Crystal  Space group  Functional  Cell volume per atom [Å^3/atom]  expt.
Sn5 Te6  No. 12  r²SCAN+D3(BJ)-ATM  32.3  -
Be2Sn2P3Sb  P1  PET-OMat-S (machine-learned potential)  22.0  -
silver nitrate (AgNO$_3$)  No. 18  DFT (r2SCAN)  13.2  AgNO3 (Pbca): volume = 12.97 Å³/atom (diffraction)
Au3Sb2  R-3m  DFT (r2SCAN)  22.4  -
Ni5 Pd1  No. 187  DFT (PBEsol)  11.3  -
Al2 C2 Ta1 Ti3  No. 156  DFT (r2SCAN)  13.9  -
F6 Ti1 Y1  No. 225  DFT (PBEsol)  17.5  -
Mn2AlSi  I4/mmm  DFT (PBEsol)  11.9  -
Ca1 Ni1 Ru1 Si2  No. 119  DFT (r2SCAN)  15.9  -
Ga2 Mg1 Sr1 Zn2  No. 12  DFT (r2SCAN)  20.6  -
Co3 Cu3 Ni2  No. 10  SevenNet-l3i5 (machine-learned potential)  11.1  -
BiSb3O2S4  Cm  SevenNet-0 (machine-learned potential)  23.9  -